Simulation summary

Q: What does r²SCAN give for ordered Rb0.5Li1.5S (C2/m)?
A: The volume is 20.7 Å³ per atom.

Q: What does r²SCAN give for Ga2 Pd1 Y1 (Cmcm)?
A: The volume is 18.3 Å³ per atom.

Task: estimate the r²SCAN result for Ge1 Li4 Rh1 (Immm).
Answer: volume 13.7 Å³ per atom

Q: What does r²SCAN give for B4 Ca1 Hf1 Ru6 (Pmmm)?
A: The volume is 12.8 Å³ per atom.

Q: What does r²SCAN give for Cs1 Ta1 Te3 (P63/mmc)?
A: The volume is 37.4 Å³ per atom.

Task: estimate the r²SCAN+D4 result for ordered Ga2Ge0.5Si0.5S2 (R3m).
Answer: volume 21.7 Å³ per atom

Task: estimate the r²SCAN+rVV10 result for ordered Li2Br1.5Cl1.5O3 (Pm).
Answer: volume 20.0 Å³ per atom

Q: What does r²SCAN+U give for lithium nickel oxide (LiNiO2) (P21/c)?
A: The volume is 8.4 Å³ per atom.

Task: estimate the r²SCAN result for Cu3 Se2 Tl1 (C2/m).
Answer: volume 19.7 Å³ per atom

Q: What does r²SCAN give for Ag2 Ba1 Cu1 Te3 (Pm)?
A: The volume is 27.9 Å³ per atom.

Q: What does HSE give for CPN3 (R-3c)?
A: The volume is 6.8 Å³ per atom.

Task: estimate the r²SCAN+rVV10 result for AuPH2 (I-42d).
Answer: volume 19.4 Å³ per atom

Task: estimate the r²SCAN result for Cu1 Rh1 Y3 (R3).
Answer: volume 23.6 Å³ per atom

Q: What does GGA-PBEsol give for Ba1 Se6 Ti3 (P-31m)?
A: The volume is 25.9 Å³ per atom.

Q: What does r²SCAN+rVV10 give for Br2 Ca1 Hg1 O1 (P21/c)?
A: The volume is 24.1 Å³ per atom.

Q: What does GGA-PBE give for CaPd4In3 (Im-3m)?
A: The volume is 18.8 Å³ per atom.

Task: estimate the rev-vdW-DF2 result for Cd1 Si1 Sr1 (P4/nmm).
Answer: volume 25.4 Å³ per atom

Q: What does r²SCAN give for LuYB4 (P6/mmm)?
A: The volume is 11.6 Å³ per atom.

In experiments on Sb2Te2Se (R-3m), the volume is 30.32 Å³/atom (302 K, diffraction).
Task: estimate the r²SCAN+rVV10 result for tetradymite-type Sb2Te2Se.
Answer: volume 31.1 Å³ per atom

Task: estimate the r²SCAN result for Li2 P1 Pt1 (R-3m).
Answer: volume 14.8 Å³ per atom

Q: What does GGA-PBEsol give for Li2SrGe2 (I4/mmm)?
A: The volume is 21.1 Å³ per atom.

Task: estimate the GGA-PBEsol result for Ca3 Cd4 Mg1 Pd2 (P4/mbm).
Answer: volume 22.3 Å³ per atom

Task: estimate the r²SCAN result for Be3 Ni1 Pd2 (P4/mmm).
Answer: volume 10.3 Å³ per atom

Task: estimate the r²SCAN+rVV10 result for Mo1 Sb4 (P4/mcc).
Answer: volume 25.8 Å³ per atom

As measured, BiAsO4 (P21/c) has a volume of 13.35 Å³/atom (diffraction).
Task: estimate the r²SCAN result for bismuth arsenate (BiAsO4) (P4/nbm).
Answer: volume 12.6 Å³ per atom

Q: What does r²SCAN give for H6 K3 Pt1 (P-3m1)?
A: The volume is 21.0 Å³ per atom.

Q: What does r²SCAN+rVV10 give for I3 Rb1 Y1 (P63/mmc)?
A: The volume is 41.7 Å³ per atom.

Task: estimate the r²SCAN+rVV10 result for PbGe2Se3 (Ama2).
Answer: volume 25.3 Å³ per atom

Task: estimate the r²SCAN+rVV10 result for N3 Sr2 V1 (C2/c).
Answer: volume 15.8 Å³ per atom

Q: What does r²SCAN give for Cu1 Ge1 Hf1 (I4/mmm)?
A: The volume is 15.9 Å³ per atom.

Task: estimate the r²SCAN result for B5 Ge2 Li5 O20 Ti3 (P1).
Answer: volume 10.4 Å³ per atom

Q: What does r²SCAN+rVV10 give for BaMg4Si2 (P42/mnm)?
A: The volume is 23.6 Å³ per atom.